Crystal, Symmetry, measured, Functional, Remark, Formation energy per atom [eV atom⁻¹]
Zr6AlGa2N3, C2/m, -, LDA, doubtful: it includes the strain energy of another functional's geometry, -1.44
Ca2ScTaO6, P4/mmm, -, SevenNet-0 (machine-learned potential), -, -3.10
HfZr₂GeO₈, No. 12, -, OFR2, -, -3.04
La2P, Pnnm, -, PET-OMat-S (machine-learned potential), -, -0.97
β-Nb2N, P-31m, "formation enthalpy = -255.6 kJ/mol (298.15 K, combustion bomb calorimetry)", LDA, -, -1.24
HfSn₃S₇Se, No. 160, -, r2SCAN, -, -0.78
Bi₂O₂Se, No. 71, "Bi2O2Se (I4/mmm): formation enthalpy = -438 kJ/mol (give or take 0.035, at 298 K, from decomposition pressures)", r2SCAN, -, -0.90
AgCuHgSiS₄, No. 82, -, PET-OMat-S (machine-learned potential), -, -0.36